Calculated properties

Ni2SSe in P4mm, sheet, 2 layers
functional: rev-vdW-DF2
mean distance to the nearest neighbour: 2.237 Å
height between the outermost atoms: 7.359 Å
mean spacing of the layers: 4.825 Å

ordered In0.75Ga0.25Te0.25Se0.75 in Cm, sheet, 2 monolayers
functional: PBE+D3(BJ)
cleavage energy: 0.31 J/m²

wurtzite HgS
functional: GGA-PBE
volume: 27.0 Å³ per atom
expt.: HgS (F-43m): volume 25.05 Å³/atom (diffraction)

CrSi (001) surface in P213, film thickness 11.4 Å
functional: GGA-PBEsol
remark: doubtful
mean distance to the nearest neighbour: 2.298 Å
distance between the film's outermost nuclei: 9.967 Å
shortest distance between two atoms: 2.202 Å

In4AlGaP2As4 in P1
functional: GGA-PBE
hole mass (harmonic mean over directions): 0.087 m_e

ordered Ta0.5Nb1.5VN3 in P3m1, W-on-Nb substitution (site 2 of 3), dopant: W, 16.7%
functional: LDA
density of states within about 0.4 eV of the Fermi level: 0.222 states/eV per atom

CNH6F in R3m, sheet, 1 layer thick
functional: PBE+D3(BJ)
height between the outermost atoms: 2.302 Å
lattice constant a: 4.450 Å

L12 AuAg3 in Pm-3m, Ga-on-Au substitution, substitution level 1/8
functional: r²SCAN
lattice constant a: 4.108 Å
mean distance from the doped site to its 12 nearest neighbours: 2.889 Å
change in volume per atom: -0.104 %

GaAlO3 in R3c, Pb-on-Ga substitution, substitution level 1/8
functional: GGA-PBE
lattice constant a: 5.005 Å
lattice constant c: 13.40 Å
mean distance from the doped site to its 6 nearest neighbours: 2.301 Å
change in volume per atom: 3.207 %

NbW3Se7S in Pm
functional: r²SCAN+D3(BJ)
volume: 20.7 Å³ per atom

K3Cl2Br (001) surface in Immm, film thickness 20.7 Å
functional: GGA-PBE
calculated smallest direct gap: 4.212 eV

MgSiO3 in R32, neutral missing Mg atom, supercell size: 40 atoms
functional: r²SCAN
calculated widest gap near the Fermi level: 5.040 eV
calculated gap between filled and empty levels: 0.057 eV
expt.: undoped MgSiO3 (enstatite, Pbca): band gap 8.8 eV (300 K, normal-incidence specular reflectance)

Ba2TiRuO6 in P4/mmm
functional: vdW-DF-cx
formation energy: -2.81 eV per atom

face-centered cubic Cu
functional: SCAN
density of states within about 0.4 eV of the Fermi level: 0.302 states/eV per atom

ordered Cd0.5Zn0.5Te in P1, neutral missing Te atom (site 4 of 4), 32-site supercell, all Δμ = 0 relative to the elemental phases
functional: GGA-PBEsol
formation energy: 2.55 eV

ordered CdS0.5Te0.5 in P-4m2
functional: PBE+D3(BJ)
volume: 29.7 Å³ per atom

ordered Hf0.5Ti0.5O2 (010) surface in Pc, film thickness 4.7 Å
functional: GGA-PBEsol
electron affinity: 4.01 eV

Cs3TeH in Pm-3m
functional: PBE0
calculated band gap: 3.86 eV

Ga3AsSb2 in P3m1, neutral missing Ga atom (next to 4 Sb), 24-site supercell, all Δμ = 0 relative to the elemental phases
functional: PET-MAD-S 1.6 (machine-learned potential)
formation energy: 2.28 eV

TaMoS2Se2 in P-6m2
functional: LAK
remark: doubtful
density of states within about 0.4 eV of the Fermi level: 0.375 states/eV per atom

LaNi2Ge2 (100) surface in I4/mmm, film thickness 4.2 Å
functional: GGA-PBEsol
work function: 3.93 eV

ordered Ge0.75Si0.25 in R3m, As-on-Ge substitution (next to 4 Ge), substitution level 1/21
functional: SevenNet-l3i5 (machine-learned potential)
substitution energy: 0.24 eV

Co2Cr3FeO8 in R-3m
functional: rigid-ion Morse (force field)
remark: not the ground state
shear modulus (Hill average): 73.75 GPa
Young's modulus (Hill average): 194.6 GPa
highest zone-centre vibration of the computed cell: 826.7 cm⁻¹
energy of mixing from CoFe2O4 and CoCr2O4 in the Fd-3m structure: 0.480 meV/atom
Poisson's ratio (Hill average): 0.320
longitudinal speed of sound in a polycrystal: 7.325 km/s

In5PAs4 in Cm, Te substituting for As (site 1 of 4), 1 in 12
functional: GGA-PBE
remark: doubtful: it includes the strain energy of another functional's geometry
substitution energy: 0.21 eV